compound & symmetry & case & theory & remark & atomic volume [Å^3/atom] & observed \\
\hline
ordered In0.25Ga0.5Al0.25P & Cm & - & DFT-LDA & - & 21.2 & - \\
LaInV2O8 & I-4m2 & - & DFT (PBEsol) & - & 13.6 & - \\
CoFeNi2 & P4mm & +2% uniaxial strain along [001] & MACE-MPA-0 (machine-learned potential) & - & 11.3 & - \\
Ge & I4/mmm & started as Immm & DFT (PBEsol) & - & 18.3 & Ge (Fd-3m): volume 22.63 Å³/atom (298 K, diffraction) \\
Li2HfMoO6 & R3 & - & AM05 & - & 11.3 & - \\
ordered InSb0.75As0.25 & P3m1 & - & DFT (PBE) & - & 34.8 & - \\
Fe2 O6 Sr1 Zr1 & P4/mmm & at 12 GPa & DFT (PBEsol) & - & 9.7 & - \\
In1 La2 Ru6 Si3 & Pmm2 & -1.5% uniaxial strain along [001] & MACE-MPA-0 (machine-learned potential) & doubtful: it relaxed to a cell whose proportions differ from the given one's by over 8% & 18.2 & - \\
Pt & Fm-3m & - & GFN1-xTB (tight binding) & - & 17.3 & volume 15.09 Å³/atom (diffraction) \\
spinel Zr3N4 & - & - & SCAN & - & 13.6 & Zr3N4 (I-43d): volume 10.94 Å³/atom (diffraction) \\
cubic ZnS & - & - & PET-OMat-S (machine-learned potential) & - & 20.2 & volume 19.78 Å³/atom (diffraction) \\
C15 Laves phase BaPd2 & Fd-3m & +2.4% biaxial strain in the (001) plane & r2SCAN meta-GGA & - & 21.8 & - \\
SiC & P63/mmc & - & MACE-MPA-0 (machine-learned potential) & - & 9.1 & SiC (R3m): volume 10.35 Å³/atom (diffraction) \\
ordered InTe0.6S0.4 & I4/mmm & -1.5% uniaxial strain along [100] & DFT (PBEsol) & - & 26.5 & - \\
Ta2AsP & Imm2 & -2% biaxial strain in the (001) plane & DFT (PBEsol) & - & 16.0 & - \\
Co1 Ge4 Ni1 Pt2 & Pm & +1.6% uniaxial strain along [100] & DFT (PBEsol) & - & 14.6 & - \\
Ga8P7Sb & Cm & - & GFN1-xTB (tight binding) & - & 23.2 & - \\
columbite-type SnO2 & - & - & DFT-LDA & - & 11.9 & SnO2 (P42/mnm): volume 11.92 Å³/atom (diffraction) \\
rock-salt CdS & Fm-3m & +1.5% biaxial strain in the (001) plane & r2SCAN meta-GGA & - & 20.7 & unstrained CdS (F-43m): volume 24.81 Å³/atom (diffraction) \\
Cd4NSbBr2 & I-4m2 & - & PET-OMAD-S (machine-learned potential) & - & 23.2 & - \\
Ge3 Pb1 & P3m1 & - & LAK & - & 29.2 & - \\
H1 Ta1 V1 & Cm & -1% biaxial strain in the (001) plane & DFT (PBEsol) & - & 11.0 & - \\
C2 Co3 Fe3 Zn2 & P4mm & +2% biaxial strain in the (001) plane & SevenNet-l3i5 (machine-learned potential) & - & 10.9 & - \\
In1 Pb4 Te5 & I4/mmm & -1% uniaxial strain along [100] & MACE-MPA-0 (machine-learned potential) & - & 34.5 & - \\